DFT results

r2SCAN meta-GGA gives cubic Ga₂Ge₂O₇ in Fd3̄m (remark: doubtful) a hole mass (harmonic mean over directions) of 1.593 m_e.
HISS predicts that zinc-blende CaTe (at 1.5 GPa) has a calculated band gap of 4.1 eV. Measurements on CaTe (Fm-3m) at ambient pressure find an optical gap of 4.1 eV.
DFT (PBEsol) gives triclinic Fe₄AsP₃Te₄ in P1 a transverse speed of sound in a polycrystal of 3.815 km/s and an elastic Debye temperature of 492.7 K.
DFT (PBEsol) predicts that tetragonal Na₂HgO₂ in I4/mmm (-1.5% uniaxial strain along [100], other dimensions held) has a mean distance to the nearest neighbour of 2.127 Å, a shortest distance from Na to its first shell of neighbours of 2.334 Å and a longest distance from Na to its first shell of neighbours of 2.413 Å.
HSE06 hybrid DFT gives tetragonal Al₄PNSb₂ in P4̄m2 a bulk modulus of 80 GPa.
PBEsol on HSE06 bands + SOC predicts that 4H-SiC (-2.4% biaxial strain in the (0001) plane) (remark: doubtful) has an electron mobility at 300 K (in the strained plane, on average) of 1237 cm²/(V s). Experimentally, unstrained SiC (4-layer polytype, P63mc) has an electron mobility of 900 cm²/(V s) (300 K, handbook's upper value for pure samples).
BEEF-vdW predicts that D019 WCo3 in P63/mmc (-3% uniaxial strain along [0001], other dimensions held) has a density of states within about 0.2 eV of the Fermi level of 0.604 states/eV per atom, a spin polarisation near the Fermi level of -29.11 %, a largest spin moment on one atom of 0.379 μB, an energy relative to the unstrained cell of 18.92 meV/atom and a uniaxial stress, positive in tension of -17.36 GPa.
DFT (PBEsol) predicts that cubic ScPtNiSn in F4̄3m (remark: without LO-TO splitting) has a highest zone-center phonon frequency of 228 cm-1.
GAM predicts that cubic YPt₄In in F4̄3m has a formation energy of -0.6 eV/atom.
DFT (PBEsol) predicts that rhombohedral V₄Nb in R3̄m (at 12 GPa) has a volume of 13 Å³/atom.
r2SCAN+D4 predicts that monoclinic Na₄HClBr₂ in P2/m has a formation energy of -1.5 eV/atom.
r2SCAN meta-GGA predicts that orthorhombic Mg₃MoP₄ in Pmn2₁ has a lowest optical phonon at the zone centre (negative if imaginary) of 62.45 cm⁻¹.
SevenNet-l3i5 (machine-learned potential) predicts that TiSe2 in Pnma (remark: doubtful: it relaxed to a cell whose proportions differ from the given one's by over 8%) has a volume of 20 Å³/atom. Measurements on TiSe2 (P-3m1) find a volume of 21.80 Å³/atom (diffraction).
HISS gives SrAu2GeS2Se2 in C2 a volume of 27 Å³/atom.
evGW0@r2SCAN predicts that monoclinic RbTlPdF₃Br in Pm has a calculated band gap of 4.6 eV.
DFT (PBEsol) predicts that tetragonal Mn₄Fe₂AlPb in I4/mmm (remark: doubtful) has a density of states within about 0.4 eV of the Fermi level of 0.968 states/eV per atom.
DFT (PBEsol) gives hexagonal CsSrCO₃F in P6̄m2 a static dielectric constant of 7.
B3LYP gives cubic Sr₃HgF₈ in Pm3̄m a calculated band gap of 5.4 eV.
PET-OMat-S (machine-learned potential) predicts that tetragonal In₂AlBN₄ in I4̄ has a volume of 11 Å³/atom.
r2SCAN meta-GGA predicts that rhombohedral ZnAl₄As₄S in R3m (+0.8% biaxial strain in the (0001) plane) has a lattice constant a of 4.019 Å, a lattice constant c of 48.38 Å, a density of 3.718 g/cm³, a mean distance to the nearest neighbour of 2.410 Å, a shortest distance from Al to its first shell of neighbours of 2.284 Å and a longest distance from Al to its first shell of neighbours of 2.472 Å.
MS-B86bl predicts that CaLa2InN in P4/mmm has a density of states within about 0.2 eV of the Fermi level of 0.426 states/eV per atom.
r2SCAN meta-GGA predicts that Ge5C3 in Cm (+1% biaxial strain in the (001) plane) has a lattice constant a of 11.11 Å, a lattice constant b of 3.444 Å, a lattice constant c of 6.187 Å, a density of 5.660 g/cm³, a mean distance to the nearest neighbour of 1.921 Å and a shortest distance from C to its first shell of neighbours of 1.576 Å.
r2SCAN meta-GGA predicts that monoclinic AgAlTe₂O₈ in C2/m has a mean distance from the Al site to its 6 nearest neighbours of 1.901 Å.
r2SCAN meta-GGA gives HfFeGa5 in P4/mmm (remark: without LO-TO splitting) a highest zone-center phonon frequency of 302 cm-1.
PET-OMat-S (machine-learned potential) predicts that rhombohedral HgZn₃S₂Te₂ in R3m has an elastic constant C44 of 17.86 GPa, a Poisson's ratio (Hill average) of 0.317, a longitudinal speed of sound in a polycrystal of 3.567 km/s, a transverse speed of sound in a polycrystal of 1.846 km/s and an elastic Debye temperature of 207.0 K.
PET-OMat-S (machine-learned potential) predicts that tetragonal Mg₅PdIn in P4/mmm has a bulk modulus of 49 GPa.
r2SCAN+D3(BJ) gives rhombohedral Mg₂Zn₃SSe₄ in R3m (+0.8% biaxial strain in the (10-10) plane) an energy relative to the unstrained cell of 0.969 meV/atom and a mean in-plane stress, positive in tension of 0.836 GPa.
r2SCAN meta-GGA predicts that Pb3S2Se in P-3m1 (remark: without LO-TO splitting) has a highest zone-center phonon frequency of 232 cm-1.
TASK predicts that monoclinic Li₂PtO₃ in C2/m has a mean electron effective mass of 1.50 m_e.
r2SCAN+D3(BJ)+SOC predicts that monoclinic Ba₂N₂F in C2/c has a volume of 19 Å³/atom.
DFT (PBEsol) gives hexagonal Rb₃AsO₄ in P6₃ a density of 3.144 g/cm³, a mean distance to the nearest neighbour of 2.067 Å, a lattice constant a of 9.099 Å, a lattice constant c of 5.824 Å and a mean distance from the Rb site to its 3 nearest neighbours of 2.787 Å.
PET-OMat-S (machine-learned potential) predicts that monoclinic V₅Ni in P2/m has a volume of 13 Å³/atom.